Comparing methods with experiment: lattice constant a

PbPtF6 (R-3m): calculated: GGA-PBEsol 7.288 Å; r2SCAN meta-GGA 7.284 Å; HSE06 hybrid DFT 7.364 Å | expt.: 7.23 Å (BaGeF6 type, powder)
chalcopyrite ZnSnP2 (I-42d): calculated: GGA-PBE 5.702 Å; DFT-LDA 5.571 Å; r2SCAN meta-GGA 5.65 Å | expt.: 5.65 Å (chalcopyrite, 298 K); 5.652 Å (chalcopyrite, 298 K); 5.651 Å (chalcopyrite, ordered, X-ray diffraction)
tau-Zr2Co21B6: calculated: GGA-PBE 10.56 Å | expt.: 10.597 Å (diffraction); 10.582 Å (Cr23C6 type (tau))
antifluorite Rh2P: calculated: r2SCAN meta-GGA 5.509 Å; GGA-PBE 5.543 Å; GGA-PBEsol 5.483 Å | expt.: 5.498 Å (diffraction); 5.502 Å (anti-fluorite, 298 K); 5.516 Å; 5.51 Å (fluorite type)